Computed values

When a two-dimensional crystal of Pt1 Se1 Te1 is calculated with DFT-PBEsol, the hole conductivity effective mass (directional harmonic mean) is 0.876 m0. We ran DFT-PBE on the (010) surface of TaMo (Cmmm) (14.0 Å film) and found that its surface energy is 2.52 J m⁻². When the (100) facet of rutile vanadium dioxide (P4_2/mnm) (11.3 Å thick film) is calculated with DFT-PBEsol, the surface energy is 0.70 J m⁻². As measured, PtAs2 (Pa-3) has a formation enthalpy of -176 kJ/mol, or -0.607 eV per atom (give or take 0.051, at 298 K, from decomposition pressures by torsion effusion). We ran PET-OMAD-S (machine-learned potential) on sperrylite (platinum diarsenide) and found that its ΔE_f is -0.52 eV per atom. When the (110) facet of Pb2 S1 Se1 (P4/mmm) (9.2 Å thick film) is calculated with DFT-PBE, the avg. NN distance r_NN is 2.948 Å, the extent of the slab's atomic coordinates along the surface normal is 6.080 Å and the minimum distance between any two atoms is 2.858 Å. When the (010) facet of Co1 Ni1 Si2 (Pmc2_1) (5.8 Å thick film) is calculated with DFT-PBEsol, the surface energy is 3.32 J m⁻². When a neutral copper vacancy in As1 Cu1 Na1 (P6_3/mmc) (24-site supercell, all Δμ = 0 relative to the elemental phases) is calculated with DFT-r2SCAN (remark: doubtful), the ΔE_f is 1.03 eV. When the (010) facet of Mo1 O5 W1 (Amm2) (5.6 Å thick film) is calculated with vdW-DF2, the WF is 3.82 eV. When the (100) facet of Fe3 Mn2 (C2/m) (10.4 Å thick film) is calculated with DFT-PBEsol (remark: doubtful: it includes the strain energy of another functional's geometry), the surface energy is 3.64 J m⁻². Experiment gives CdSe (P63mc) a formation enthalpy of -136.4 kJ/mol (α, 298.15 K, emf). We ran PBE+D4 on wurtzite CdSe (P63mc) and found that its ΔE_f is -0.55 eV per atom. We ran DFT-PBEsol on the (111) facet of fcc ruthenium (6.6 Å thick film) (remark: doubtful: it includes the strain energy of another functional's geometry) and found that its surface energy is 2.64 J m⁻². When Hg3Mg3Se5S (P31m) is calculated with HSE06@PBE, the computed electronic band gap is 1.22 eV. We ran DFT-PBEsol on the (100) facet of Au2 Cd1 Ge2 Na1 (Imm2) (4.3 Å thick film) and found that its WF is 3.20 eV. When the (10-11) facet of Co2 Cu1 Ni2 (R-3m) (8.5 Å thick film) is calculated with r²SCAN+rVV10, the magnetic moment is 1.04 μ_B/atom. We ran DFT-PBE on a neutral cobalt vacancy in inverse Heusler Mn2CoSi (F-43m) (32-site supercell) (remark: doubtful) and found that its density of states within about 0.4 eV of the Fermi energy is 0.625 states/eV per atom, its net spin magnetization integrated over the cell is 21 μ_B and its highest spin magnetic moment among all atomic sites is 2.601 μ_B. When rock-salt TiN (Fm-3m) is calculated with LAK (remark: doubtful: the k-mesh, or the interpolation on it, may be too coarse), the density of states within about 0.4 eV of the Fermi energy is 0.384 states/eV per atom. We ran DFT-PBE on Zn substituting for In in LiInO2 (I41/amd) (1 in 8) (remark: doubtful) and found that its net spin magnetization integrated over the cell is 0.110 μ_B and its highest spin magnetic moment among all atomic sites is 0.019 μ_B. We ran PBE0 on Br substituting for S (site 3 of 3) in Hf3Zr2S3Se7 (P3m1) (1 in 9) (remark: doubtful) and found that its net spin magnetization integrated over the cell is 0.500 μ_B and its highest spin magnetic moment among all atomic sites is 0.118 μ_B. We ran PET-OMAD-S (machine-learned potential) on Cl3 I1 Li4 (Pm-3m) and found that its ΔE_f is -1.67 eV per atom. When fcc copper is calculated with DFT-PBEsol, the density of states within about 0.2 eV of the Fermi energy is 0.298 states/eV per atom and the avg. Fermi velocity v_F is 10.95 10⁵ m/s. We ran DFT-PBEsol on the (11-20) surface of In2PAs (R3m) (8.5 Å film) and found that its surface energy is 0.59 J m⁻². We ran PET-OMAD-S (machine-learned potential) on the (001) facet of Mo2 W1 (Fmmm) (20.0 Å thick film) and found that its surface energy is 3.00 J m⁻². When the (100) facet of Ga1 In3 Te4 (I-42m) (16.4 Å thick film) is calculated with DFT (LDA), the WF is 4.73 eV. When a neutral cesium vacancy in Cs1 F3 Ti1 (Pm-3m) (40-site supercell) is calculated with DFT-PBEsol, the net spin magnetization integrated over the cell is 15 μ_B and the highest spin magnetic moment among all atomic sites is 1.573 μ_B.